Calculated properties

Within r2SCAN, the (101) facet of tetragonal zircon BiVO4 (I41/amd) is found to have a γ_surf of 0.5 J m⁻². Within r2SCAN, La5ZnPb3 (P63/mcm) is found to have a cell volume per atom of 32 A^3/atom. Within r2SCAN, Na3HgF7 (Cm) is found to have a bulk modulus K of 39 GPa. Within r²SCAN+rVV10, Ag2InBSe4 (P1) is found to have a density ρ of 5.97 g cm⁻³ and an E_coh per atom of 3.57 eV atom⁻¹. Heusler Co2MnGe was studied in OFR2, where its theoretical E_g equals 0.0 eV. In the lab, Co2MnGe (Fm-3m) shows a band gap of 0 eV (L21 Heusler, metallic, no gap). Sr3Ni4In4 (I-43m) was studied in PBEsol, where its total magnetic moment per atom equals 0.0 μB/atom. Sc3NiAl3Ge2 (P-62m) was studied in r2SCAN, where its bulk modulus K equals 108 GPa. Within r²SCAN+U+rVV10, double perovskite Sr2CuTeO6 is found to have a G of 57 GPa and a Young's modulus of elasticity of 152 GPa. Within r2SCAN, the (102) surface of La3Ta2N6 (I4/mmm) is found to have an electron work function of 2.8 eV. The (110) facet of Pd4InGe (Pnma) was studied in r2SCAN, where its electron work function equals 4.5 eV. Within r²SCAN+rVV10, Mg2TeS (R3m) is found to have a bulk modulus K of 47 GPa. Within r²SCAN, with independent particles, Sc3Al (P63/mmc) (gap: HSE06) is found to have an absorber thickness for OD = 3 at λ = 193 nm of 48 nm, an index of refraction of the film at 193 nm of 1.53 and an extinction coefficient k of the film at 193 nm of 2.24. YGaTeO6 (P-31c) was studied in r2SCAN, where its density ρ equals 5.76 g cm⁻³, its formation energy ΔE_cp relative to the most competing phases equals -17 meV/atom and its E_coh per atom equals 5.16 eV atom⁻¹. Ca4MnS5 (I-4) was studied in r²SCAN+rVV10, where its enthalpy of formation equals -1.9 eV atom⁻¹. BiCuTe2 (Pnma) was studied in AMSET without the carriers' screening of phonons (r²SCAN's bands fitted to HSE06's, with spin-orbit coupling), where its relative contribution of polar optical phonons to electron scattering in the pure crystal at 600 K equals 87 %, its AMSET n-type PF_best/PF_worst at 600 K and the optimal doping for the best axis equals 9.0, its n-type PF_max at 600 K (AMSET, best axis) equals 56.1 μW/(cm K²), its electrical conductivity at an electron concentration of 10¹⁹ cm⁻³ and 600 K (AMSET) equals 37 S/cm and its AMSET-calculated mobility at 600 K for an electron concentration of 10¹⁹ cm⁻³ equals 21 cm²/Vs. Within r2SCAN, LiLu4Ge4 (Pnma) is found to have a density ρ of 8.85 g cm⁻³, a formation energy ΔE_cp relative to the most competing phases of -22 meV/atom, an E_coh per atom of 4.68 eV atom⁻¹ and an electronic density of states at the Fermi level N(E_F) of 0.34 per eV per atom. Within r2SCAN, Lu5Ge3 (P63/mcm) is found to have a total magnetic moment per atom of 0.0 μB/atom. ScHfTi6N8 (Fm-3m) was studied in r2SCAN, where its density ρ equals 6.46 g cm⁻³, its formation energy ΔE_cp relative to the most competing phases equals 48 meV/atom, its E_coh per atom equals 6.74 eV atom⁻¹ and its electronic density of states at the Fermi level N(E_F) equals 0.42 per eV per atom. The (311) facet of thiospinel CuIr2S4 was studied in r²SCAN+rVV10, where its γ_surf equals 1.2 J m⁻². Within HSE06, Ag2BeSnSe4 (I-42m) is found to have an enthalpy of formation of -0.4 eV atom⁻¹. Within r2SCAN, K2PbIn2O6 (C2/m) is found to have a density ρ of 5.74 g cm⁻³, a formation energy ΔE_cp relative to the most competing phases of -11 meV/atom and an E_coh per atom of 4.00 eV atom⁻¹. chalcopyrite LiGaSe2 was studied in AMSET without the carriers' screening of phonons (r²SCAN's bands fitted to HSE06's, with spin-orbit coupling), where its hole mobility at 600 K (AMSET) equals 11 cm²/Vs, its maximum p-type power factor at 600 K from AMSET equals 8.3 μW/(cm K²), its Seebeck coefficient calculated with AMSET at 600 K and a hole concentration of 10¹⁹ cm⁻³ equals 394 μV/K, its p-type zT_max at 600 K for an assumed κ_lat equals 0.34, its hole drift mobility along the second-best axis at T = 600 K from AMSET equals 10 cm²/Vs and its Fröhlich scattering rate for holes in the pristine material at 600 K equals 183.9 per ps. HoRu3C (Pm-3m) was studied in r2SCAN, where its density ρ equals 11.38 g cm⁻³, its formation energy ΔE_cp relative to the most competing phases equals -20 meV/atom and its electronic density of states at the Fermi level N(E_F) equals 0.44 per eV per atom. Within r2SCAN, the (100) facet of As2TeSe2 (C2/m) is found to have a γ_surf of 0.1 J m⁻². Within r²SCAN+rVV10, 2H-AgCoO2 (P63/mmc) is found to have a theoretical E_g of 1.1 eV. ordered Hf0.8Ti0.2C (I4/m) was studied in r2SCAN, where its enthalpy of formation equals -1.0 eV atom⁻¹. Within HSE06, gamma-InSe (R3m) is found to have a theoretical smallest direct band-gap energy E_g,dir of 1.15 eV and a theoretical SOC-corrected band gap of 1.12 eV. When InSe (R3m) is measured, the smallest direct gap is 1.35 eV (rhombohedral) and the band gap is 1.26 eV (γ, single crystal, 300 K, direct). Within r²SCAN+rVV10, YBiTe3 (R3m) is found to have a G of 20 GPa and a Young's modulus of elasticity of 48 GPa. BaCuSb (P63/mmc) was studied in r²SCAN, harmonic, where its RMS displacement of Sb along one axis at 298 K (r2SCAN) equals 0.0931 Å. ZrAuGa (P-6m2) was studied in r2SCAN, where its G equals 70 GPa and its Young's modulus of elasticity equals 180 GPa. BaSrV4N8 (P-31m) was studied in r2SCAN, where its total magnetic moment per atom equals 0.0 μB/atom. Within r2SCAN, the (22-1) facet of Hf5N2 (C2/c) is found to have an electron work function of 4.0 eV.